* MoCuAl4 [I4/mmm], neutral Mo vacancy, 24-atom cell: DFT-LDA density of states within about 0.4 eV of the Fermi level 0.350 states/eV per atom
* Mg4La2IrRh [Amm2], (010) surface, 10.4 Å film: HSE12s computed band gap 0.00 eV
* VO [P4/nmm], (001) face, 4.5 Å thin film: LDA+SOC density of states within about 0.2 eV of the Fermi level 1.076 states/eV per atom, largest spin moment on one atom 0.002 μB
* Hf$_{3}$CoSi$_{3}$ [C2/m], Sb$_{\mathrm{Si}}$ (next to 3 Co, 5 Hf and 1 Si), Sb doping level: 16.7%: MS-PBEl (remark: doubtful: the average over energy may be far from the value at the Fermi level itself, and can even change the other way) density of states within about 0.4 eV of the Fermi level 0.462 states/eV per atom
* alpha-Li$_{2}$O, Ag$_{\mathrm{Li}}$, 1 of 32 replaced: MS-B86bl computed widest gap near the Fermi level 4.032 eV, computed gap between filled and empty levels 4.032 eV [experiment: undoped Li2O (Fm-3m): band gap 8.0 eV]
* Si$_{3}$C$_{4}$ [Imm2]: DFT (r2SCAN) lattice constant a 2.941 Å, lattice constant b 3.003 Å, lattice constant c 31.09 Å
* Li$_{2}$TlI$_{3}$ [P-4m2], Cd$_{\mathrm{Tl}}$, 1 of 4 replaced: hybrid DFT (HSE06) computed widest gap near the Fermi level 1.428 eV, computed gap between filled and empty levels 0.844 eV, net spin moment of the cell 1 μB, largest spin moment on one atom 0.360 μB
* Gd$_{2}$CCl [R-3m], (11-20) face, 5.5 Å thin film: DFT (PBEsol) work function 2.86 eV
* Mn$_{3}$Pt [Pm-3m], Ru$_{\mathrm{Mn}}$, Ru doping level: 8.33%: DFT (PBEsol) (remark: doubtful) density of states within about 0.4 eV of the Fermi level 0.942 states/eV per atom, spin polarisation near the Fermi level 6.63 %, largest spin moment on one atom 2.718 μB
* NbNiSi [P4/nmm], (100) face, 8.8 Å thin film: r²SCAN+rVV10 surface energy 3.16 J/m²
* Ta$_{2}$RuPt [C2/m]: DFT (r2SCAN) density of states within about 0.2 eV of the Fermi level 0.718 states/eV per atom
* PbClBr [Pnma], (110) face, 7.8 Å thin film: HISS electron affinity 3.17 eV